Mn$_{2}$O(PO$_{4}$) (C2/c) was studied in r2SCAN+U, where its density equals 3.97 g/cm³ and its energy above competing phases equals 20 meV/atom.
La6Si3Te14 (P3) was studied in HSE06, where its computed least direct gap equals 1.50 eV.
Ca$_{2}$GeSiN$_{4}$ (Pc) was studied in r2SCAN, where its volume equals 13.0 Å³ per atom.
Within r2SCAN, NaAuSb (Pnma) is found to have a net moment of 0.00 μB per atom.
In$_{2}$ZrBr$_{6}$ (Fm-3m) was studied in r2SCAN+rVV10, where its energy to give off solid Br equals 1.60 eV per atom and its mass that the first step gives off as Br equals 30.0 %.
Within r2SCAN+U fit to orders, Monte Carlo, MnB2O4 (C2/c) (transition: Néel) is found to have a Néel temperature by the fit to orders of 36 K.
Within r2SCAN, VW$_{2}$C$_{3}$ (R-3m) is found to have a density of 12.72 g/cm³, an energy above competing phases of 55 meV/atom, a cohesive energy of 7.51 eV/atom and a states at Fermi level of 0.32 per eV per atom.
KCuSe2 (Pmmm) was studied in r2SCAN, where its energy of formation equals -0.67 eV per atom.
Within r2SCAN+rVV10, Cs$_{2}$NaLiBr$_{4}$ (P4/mmm) is found to have a density of 3.51 g/cm³, an energy above competing phases of 101 meV/atom and a cohesive energy of 3.09 eV/atom.
Within HSE06, Sn$_{5}$Sb$_{2}$Te$_{8}$ (R-3m) is found to have a computed least direct gap of 0.37 eV.
NaGdIrH$_{6}$ (F-43m) was studied in r2SCAN, where its volume equals 10.1 Å³ per atom.
Within RPBE, Cu2IrO3 (C2/m) (compare: mixture) is found to have a band gap in RPBE of 0.00 eV.
Within r2SCAN+U+rVV10 fit to orders, TlNiCl$_{3}$ (Pm-3m) (transition: Néel) is found to have a Curie-Weiss temperature by the fit to orders of -628 K, a magnon bandwidth by the fit to orders of 136 meV and a magnon speed by the fit to orders of 56.9 km/s.
LaGd3O4Cl4 (Amm2) was studied in r2SCAN (remark: the magnetic order is undecided), where its largest atomic moment equals 6.86 μB, its magnetisation equals 0.00 T and its lead of parallel spins over the best other order equals -3 meV per magnetic atom.
W$_{7}$In (P4/mmm) (spin-unpolarized) was studied in r2SCAN, where its bulk modulus equals 278 GPa.
Within r2SCAN+rVV10, FrCs$_{4}$AgBi$_{2}$ (R-3m) is found to have a computed band gap of 0.75 eV.
Within an optimally tuned hybrid (PBE-based), α-CuAlCl$_{4}$ is found to have a tuned share of exact exchange at short range of 33.7 % and a spread of the Wannier function that it's tuned on of 1.56 Å².
Within r2SCAN, Y2MgCu2 (P4/mbm) is found to have a shear modulus of 13 GPa and a Young's modulus of 35 GPa.
BaAg$_{2}$SiSe$_{4}$ (I-42m) was studied in HSE06, where its computed least direct gap equals 1.84 eV.
CoRuP (P4/nmm) was studied in r2SCAN+rVV10, where its largest atomic moment equals 1.02 μB, its magnetisation equals 0.61 T, its size of the spin polarisation at Fermi level equals 42 % and its lead of parallel spins over the best other order equals 18 meV per magnetic atom.
Within r2SCAN, BaCdSb (C2/m) is found to have a volume of 36.1 Å³ per atom.
Within r2SCAN, Li3Y3NiSi2 (P-62m) is found to have an energy of formation of -0.43 eV per atom.
LiBi$_{2}$SbO$_{6}$ (R3) was studied in HSE06, where its computed least direct gap equals 4.48 eV.
Within r2SCAN+rVV10, NaPd$_{2}$AlO$_{6}$ (C2/m) is found to have a shear modulus of 44 GPa.
SrNiPt$_{3}$B (P6/mmm) was studied in r2SCAN, where its energy of formation equals -0.62 eV per atom.
Ba2YInS5 (Cmc21) was studied in r2SCAN+rVV10, where its volume equals 26.5 Å³ per atom.
Experimentally, CuBr (F-43m) has a volume of 23.03 Å³/atom (diffraction). CuBr (P6$_{3}$/mmc) was studied in r2SCAN+rVV10, where its volume equals 21.3 Å³ per atom.
Within r2SCAN, Ca$_{3}$Al (P6$_{3}$/mmc) is found to have a net moment of 0.00 μB per atom.
Within r2SCAN, Ba$_{3}$RhO$_{5}$ (P4/mmm) is found to have an energy of formation of -2.29 eV per atom.
Na$_{2}$PdS$_{2}$ (Immm) (spin-unpolarized) was studied in r2SCAN, where its volume equals 19.7 Å³ per atom.
B2 CoGa (Pm-3m) was studied in r2SCAN, where its density equals 9.17 g/cm³, its cohesive energy equals 3.97 eV/atom and its states at Fermi level equals 0.31 per eV per atom.
TlBi$_{2}$O$_{4}$I (P4/mmm) was studied in vdW-DF-cx, where its density equals 9.22 g/cm³ and its energy above competing phases equals 12 meV/atom.